Computed values

Calculations on Hf3TiNi2 in Fd-3m with DFT (r2SCAN) yield a mass density of 11.43 g/cm3, an E$_{hull}$ (compound itself excluded from the hull) of 44 meV atom⁻¹, a cohesive energy (E$_{coh}$) of 5.81 eV/atom and a density of states at the Fermi level of 0.80 per eV per atom. Calculations on orthorhombic MnCoGa$_{2}$ in #62 with DFT (r2SCAN) yield a V/N of 14 Å³/atom. In experiments on MnCoGa2 (Fm-3m), the volume is 12.47 Å³/atom (diffraction). Calculations on Cd2TiNbO6 in R-3 (gap: HSE06, wavelength: 589, thickness: 500) with r²SCAN with independent particles and HSE06's gap, where absorption reaches 1 per μm (remark: by direct transitions alone, 0.05 eV above the indirect gap) yield a threshold energy hν for an absorption coefficient of 1 per micron of 2.86 eV. Calculations on tetragonal Ru$_{4}$ZnSi$_{3}$ in #123 with DFT (r2SCAN) yield a compression modulus of 264 GPa. Calculations on LiAu2Sb in Pmmn (start: r²SCAN) with G0W0 from r²SCAN yield an inelastic lifetime τ of 2 eV electrons in the G0W0 approximation of 11.8 fs, an electron IMFP at 2 eV (G0W0) of 9.2 nm, a hot-hole lifetime at 2 eV (G0W0) of 12.6 fs, an inelastic mean free path (IMFP) of 2 eV holes from G₀W₀ of 8.3 nm and an electron IMFP at 5 eV (G0W0) of 2.4 nm. Calculations on Cd₂GaAsS₂ in P3m1, no. 156 with r²SCAN+rVV10 yield a net magnetization of 0.0 Bohr magnetons per atom. Calculations on a (012) slab of orthorhombic Na$_{2}$Li$_{2}$Ca$_{8}$BiSb$_{3}$O$_{4}$ in #47 with r²SCAN+rVV10 yield a surface energy σ of 1.0 J m⁻². With DFT (r2SCAN), we obtain for Al4BCP in Imma a shear modulus of 96 GPa and an E of 230 GPa. Calculations on hexagonal CaPo in #194 (temperature: 900, bands: hse06, carriers: electrons, doping: 19) with strained cells' stresses (r²SCAN+rVV10) yield a longitudinal modulus used as AMSET input of 68 GPa. Calculations on PtGeO4 in Fdd2 (temperature: 300, mass of: Pt, mass: 72.6) with Boltzmann equation in the hybrid HSE06, with Pt's mass set to 72.6 yield an average lattice thermal conductivity at 300 K from the Boltzmann transport equation (HSE06, mass of one element changed) of 34.80 W m-1 K-1, a lattice thermal conductivity along the most conductive direction at 300 K from the Boltzmann transport equation (HSE06, atomic mass of one element changed) of 48.79 W m-1 K-1, a phonon thermal conductivity κ$_{ph}$ in the lowest-κ direction at 300 K, from the Boltzmann equation with the HSE06 hybrid functional and a modified mass for one element of 27.81 W m-1 K-1, a κ$_{L}$,max/κ$_{L}$,min at 300 K (HSE06 phonon BTE, mass of one element altered) of 1.75, an isotopically pure κ$_{lat}$ at 300 K (orientational average, phonon BTE, HSE06, mass substitution on one element) of 36.04 W m-1 K-1 and a phonon ⟨Γ/ω⟩ at 300 K (HSE06, BTE, modified mass for one element) of 0.61 %. With DFT (r2SCAN), we obtain for GaPON2 in C2/m (temperature: 300, grain: 20) a maximum directional lattice thermal conductivity at 300 K from the Boltzmann transport equation with r2SCAN of 40.40 W m-1 K-1, a directionally averaged lattice thermal conductivity κ$_{l}$ at 300 K for a monoisotopic composition (Peierls–Boltzmann equation, r2SCAN) of 29.91 W m-1 K-1, a proportion of heat-carrying phonon scattering due to four-phonon interactions in an r2SCAN BTE calculation at 300 K of 5.1 %, a phonon mean-free-path at a normalised accumulated thermal conductivity of 0.5 at 300 K (Peierls–Boltzmann equation, r²SCAN) of 143.2 nm, a lattice thermal conductivity along the a axis at 300 K from the Boltzmann transport equation with r2SCAN of 21.78 W m-1 K-1 and a lattice thermal conductivity along the b axis at 300 K (BTE, r2SCAN) of 40.40 W m-1 K-1. With DFT (r2SCAN), we obtain for V3O4 in Fd-3m (remark: the magnetic order is undecided) a net magnetization of 0.0 Bohr magnetons per atom.